Computed values

## SnCd4SeTe4 [#99]
rev-vdW-DF2 results
remark: doubtful: the cell's symmetry or starting geometry may have kept it from a lower structure
formation enthalpy: 0.00 eV/atom

## wurtzite GaP [P63mc]
MS2 results
theoretical electronic band gap: 1.78 eV
experimental value: GaP (P63mc): band gap 2.19 eV (nanostructure, film, 10 K, photoluminescence excitation)